Compound & Symmetry & Case & Theory & Cell volume per atom [A^3/atom] & measured \\
\hline
ordered Si$_{0.5}$Sn$_{0.5}$ & Imm2, orthorhombic & (001) biaxial strain, ε = -1.2% & PBEsol & 26.4 & - \\
Li$_{2}$CdPd & Fm$\bar{3}$m, cubic & - & PBE & 15.2 & - \\
MgSO & R3m, rhombohedral & - & PBEsol & 14.5 & - \\
KYAg8 & C2/m & - & MACE-MPA-0 (machine-learned potential) & 23.2 & - \\
Hf$_{2}$NbTa$_{2}$C$_{5}$ & Imm2, orthorhombic & - & PET-OMAD-S (machine-learned potential) & 11.4 & - \\
GaAlNP & P3m1, trigonal & - & PET-OMat-S (machine-learned potential) & 15.9 & - \\
ordered Hf$_{0.5}$Ti$_{0.5}$O$_{2}$ & P$\bar{4}$m2, tetragonal & P = 9 GPa & LDA & 9.6 & - \\
AuBiSe$_{2}$ & R$\bar{3}$m, rhombohedral & - & r2SCAN & 24.3 & - \\
Ti$_{6}$GaBSb & P$\bar{6}$, hexagonal & P = 4 GPa & r2SCAN & 15.5 & - \\
KAlO$_{2}$ & Fd$\bar{3}$m, cubic & - & PBE & 16.5 & KAlO2 (Pbca): volume = 14.35 Å³/atom (300 K, diffraction) \\
ordered Zn$_{0.75}$Cd$_{0.25}$F$_{2}$ & Pm$\bar{3}$m, cubic & - & PET-MAD-S 1.6 (machine-learned potential) & 11.0 & - \\
Hf$_{2}$Si & R$\bar{3}$m, rhombohedral & - & rev-vdW-DF2 & 20.7 & - \\
PtPd$_{5}$ & Pmmm, orthorhombic & - & PBE & 15.3 & - \\
trigonal Te & P3$_{1}$21, trigonal & - & PBE+D3(BJ) & 31.9 & volume = 33.94 Å³/atom (diffraction) \\
ordered Zn$_{0.75}$Hg$_{0.25}$Te & P$\bar{4}$3m, cubic & P = 2 GPa & PBEsol & 28.4 & - \\
In$_{4}$BrClI$_{2}$ & Cm, monoclinic & P = 1 GPa & PBEsol & 30.7 & - \\
HfTi$_{2}$Nb$_{3}$N$_{6}$ & C2/m, monoclinic & +1% [001] uniaxial strain & PBEsol & 10.3 & - \\
PbAl$_{2}$HfO$_{6}$ & P4/mmm, tetragonal & - & PET-OMat-S+D3(BJ) (machine-learned potential) & 10.2 & - \\
AuInSe2 & I4/mcm & - & CHGNet 0.3.0 (machine-learned potential) & 24.1 & - \\
tetragonal Hf2SrBaO6 & No. 123 & - & LDA & 13.7 & - \\
CdZnTe2 & R-3m & - & vdW-DF-cx & 25.6 & - \\
Cd3Hg5S8 & P3m1 & - & PBE & 26.0 & - \\
hexagonal LiO & P6$_{3}$/mmc, hexagonal & +1% [11$\bar{2}$0] uniaxial strain & PET-MAD-S 1.6 (machine-learned potential) & 7.9 & unstrained LiO (P63/mmc): volume = 8.47 Å³/atom (diffraction) \\
Ba$_{3}$SnTa$_{2}$O$_{9}$ & P6$_{3}$/mmc, hexagonal & - & r2SCAN & 16.4 & - \\
Hf3ZrO8 & Amm2 & +0.75% biaxial strain in the (001) plane & PET-OMat-S+D3(BJ) (machine-learned potential) & 11.2 & - \\
GaAl$_{2}$PAs$_{2}$ & P3m1, trigonal & +1.5% [0001] uniaxial strain & PBE & 22.9 & - \\
Hf$_{2}$Zr$_{2}$NbN$_{5}$ & I4/mmm, tetragonal & P = 2.5 GPa & PBE & 11.6 & - \\
PbZn$_{4}$S$_{5}$ & I4/mmm, tetragonal & - & PBE & 19.2 & - \\
monoclinic CuMgO2 & Cm, No. 8 & - & PBE & 12.0 & - \\
Ti$_{2}$Si$_{3}$C$_{5}$ & P3m1, trigonal & +2.4% [1$\bar{1}$00] uniaxial strain & MACE-MPA-0 (machine-learned potential) & 11.8 & - \\
TiTaO$_{4}$ & P$\bar{4}$m2, tetragonal & - & SevenNet-l3i5 (machine-learned potential) & 10.5 & - \\
BaSrZr$_{2}$O$_{6}$ & Cmmm, orthorhombic & - & WC & 14.3 & - \\